Calculated properties

## Nb5V2 [C2/m]
DFT (PBEsol) results
volume: 16.3 Å^3/atom

## HfTiO4 [I41/amd]
MACE-MPA-0 (machine-learned potential) results
volume: 10.2 Å^3/atom

## CsRbSnF6 [P3m1]
DFT (PBEsol) results
volume: 18.1 Å^3/atom

## Mo3InTe3 [P63/m]
DFT (PBE) results
volume: 26.5 Å^3/atom

## Co3ZnSi5 [P3m1]
SevenNet-0 (machine-learned potential) results
volume: 13.1 Å^3/atom

## Ru2GeSi [P21]
DFT (PBE) results
volume: 14.0 Å^3/atom

## TlZn3 [#71]
DFT (PBEsol) results
volume: 18.5 Å^3/atom

## AgAu [#123]
DFT (PBEsol) results
volume: 16.7 Å^3/atom

## TiGa3O6 [R3]
MACE-MPA-0 (machine-learned potential) results
volume: 10.3 Å^3/atom

## KNaTeO3 [P3]
MACE-MPA-0 (machine-learned potential) results
volume: 18.4 Å^3/atom

## Cd2SSe [#115]
DFT (r2SCAN) results
volume: 27.2 Å^3/atom

## Hg2SO4 [P2/c]
rev-vdW-DF2 results
volume: 17.0 Å^3/atom
lab value: volume = 16.61 Å³/atom (diffraction)